First-principles data

AgCs$_2$I [R3m]
functional: MACE-MPA-0 (machine-learned potential)
formation energy: -0.77 eV/atom

GaNa$_4$I$_2$Cl$_3$ [Cm]
functional: DFT-r2SCAN
formation energy: -1.60 eV/atom

CuInLa$_2$Si$_2$ [P-6m2]
functional: r2SCAN+D4
formation energy: -0.62 eV/atom

CuPtW [P4/nmm]
functional: DFT-PBEsol
formation energy: -0.16 eV/atom

As$_2$Sb$_2$S$_3$Se$_3$ [R3m]
functional: TM
remark: doubtful: it includes the strain energy of another functional's geometry
formation energy: -0.17 eV/atom

HfMgN$_2$ [R-3m]
functional: MS1
formation energy: -1.51 eV/atom

Sc2ZrZn6 [P6/mmm]
functional: MS-PBEl
remark: doubtful: it includes the strain energy of another functional's geometry
formation energy: -0.37 eV/atom

Ca2ZnAl [Cmcm]
functional: DFT-PBEsol
formation energy: -0.24 eV/atom

ordered AgCl$_{0.75}$Br$_{0.25}$ [I-42m]
functional: MACE-MPA-0 (machine-learned potential)
formation energy: -0.54 eV/atom

In$_2$Sr$_3$As$_4$ [C2/m]
functional: DFT-r2SCAN
formation energy: -1.02 eV/atom

YInO3 [Cm]
functional: r2SCAN+D3(BJ)-ATM
remark: doubtful: it includes the strain energy of another functional's geometry
formation energy: -2.83 eV/atom

A15 niobium-tin
functional: MS2
remark: doubtful: it includes the strain energy of another functional's geometry
formation energy: -0.28 eV/atom
measured: NbSn0.3333 (alloy, Pm-3n): formation enthalpy -21.59 kJ/mol (298 K, Knudsen effusion mass spectrometry at high temperature)